A two-dimensional crystal of Bi$_{2}$Te$_{3}$ (-0.5% biaxial strain in its plane) was studied in PBE, where its E$_{vac}$ − E$_{VBM}$ equals 5.40 eV.

Experimentally, InSb (F-43m) at ambient pressure has a shear modulus of 23 GPa (isotropic average). Experimentally, InSb (zincblende, F-43m) at ambient pressure has a Young's modulus of 61.9 GPa (isotropic polycrystal average). wurtzite InSb (at 0.5 GPa) was studied in MACE-MPA-0 (machine-learned potential), where its isotropic shear modulus μ (Hill approximation) equals 17.76 GPa, its modulus of elasticity (Hill average) equals 46.67 GPa, its elastic tensor component C$_{11}$ equals 66.14 GPa, its elastic tensor component C$_{12}$ equals 35.64 GPa, its elastic tensor component C$_{13}$ equals 23.66 GPa and its elastic tensor component C$_{33}$ equals 77.90 GPa.

NaBi (P4/mmm) (at 1.5 GPa) was studied in r2SCAN (remark: without LO-TO splitting), where its highest-frequency Γ mode without LO–TO splitting equals 180 1/cm.

Within LDA, Hf2ZrNbO8 (Amm2) (+1.5% shear strain between [001] and [010]) is found to have a calculated VBM–CBM gap of 0.00 eV.

In the lab, In0.5Al0.5N (alloy, wurtzite, P63mc) shows an optical gap of 2.56 eV (film, sputtered on sapphire, degenerate n-type 10^20-10^21 cm-3, Burstein-Moss shifted). Within GW (G0W0 from PBE), ordered In$_{0.5}$Al$_{0.5}$N (P3m1) is found to have a calculated VBM–CBM gap of 1.70 eV.

Experiment gives PbTiO3 (P4mm) a volume of 12.68 Å³/atom (298 K, diffraction). tetragonal PbTiO$_{3}$ (P4mm) was studied in AM05 (remark: doubtful: it relaxed to a cell whose proportions differ from the given one's by over 8%), where its average volume per atom equals 13.3 Å3/atom.

Sc$_{2}$GaY$_{2}$N$_{5}$ (I4/mmm) (+0.5% uniaxial strain along [100]) was studied in PBEsol, where its length of lattice vector c equals 22.48 Å, its density ρ equals 5.474 g/cc, its mean nearest-neighbour distance equals 2.157 Å, its min. Ga–1NN distance equals 2.030 Å, its longest Ga bond length in the first coordination shell equals 2.030 Å and its avg. transverse strain ε$_{T}$ equals -0.095 %.

Within SCAN, GeSi$_{5}$ (C2/m) (-1.5% uniaxial strain along [001]) is found to have a calculated VBM–CBM gap of 0.53 eV.

Within PBE+rVV10L, VTaSe$_{4}$ (P$\bar{6}$m2) (+1.6% biaxial strain in the (0001) plane, other dimensions held) is found to have a DOS near E$_{F}$ (about ±0.2 eV) of 0.653 states/eV per atom, a spin polarization P close to the Fermi level of -25.12 % and a highest spin moment of any atom of 0.906 Bohr magnetons.

Within LDA, Sn$_{5}$SiGe$_{6}$ (P3m1) (-1% biaxial strain in the (11-20) plane) is found to have an average in-plane stress (tensile positive) of -1.308 GPa.

When PdFe (disordered fcc, Fm-3m) is measured, the saturation moment per atom is 1.5 μB (298 K, atomically disordered). Within r2SCAN, PdFe (Pm$\bar{3}$m) (remark: not the ground state) is found to have a magnetic moment of 1.78 μB per atom.

BaPbSr2Hf4O12 (I4/mmm) (+0.5% biaxial strain in the (001) plane) was studied in PBEsol, where its calculated E$_{g}$^dir equals 3.720 eV.

When Fe4N (perovskite type, Pm-3m) is measured, the ordered moment is 2 μB (for Fe, Fe(f) site). γ′-Fe$_{4}$N (Pm$\bar{3}$m) (spins ferromagnetic) was studied in PBEsol, where its DOS near E$_{F}$ (about ±0.4 eV) equals 1.024 states/eV per atom, its spin polarization P close to the Fermi level equals -45.54 % and its highest spin moment of any atom equals 2.929 Bohr magnetons.

Within r2SCAN+rVV10, La$_{2}$PbSnO$_{6}$ (R$\bar{3}$) (remark: without LO-TO splitting) is found to have a highest-frequency Γ mode without LO–TO splitting of 619 1/cm.

wurtzite Si$_{0.5}$Ge$_{0.5}$ (P6$_{3}$mc) was studied in PBEsol, where its calculated E$_{g}$^dir equals 0.404 eV.

CSiO$_{4}$ (F$\bar{4}$3m) was studied in SevenNet-0 (machine-learned potential), where its isotropic shear modulus μ (Hill approximation) equals 66.87 GPa, its modulus of elasticity (Hill average) equals 180.1 GPa, its elastic tensor component C$_{11}$ equals 247.5 GPa, its elastic tensor component C$_{12}$ equals 169.4 GPa, its elastic tensor component C$_{44}$ equals 95.92 GPa and its Poisson's ratio (Voigt–Reuss–Hill average) equals 0.346.